revTPSS run on chromium(III) oxide chloride (CrOCl) (space group Pmmn) (remark: it relaxed far from the starting structure) finished: atomic volume = 19 A^3/atom
MS2 run on delafossite copper indium oxide (remark: without LO-TO splitting) finished: maximum zone-center phonon frequency (no LO-TO splitting) = 664 cm^-1; vs observed: highest zone-centre phonon = 678 cm⁻¹ (3-layer polytype, powder, Raman)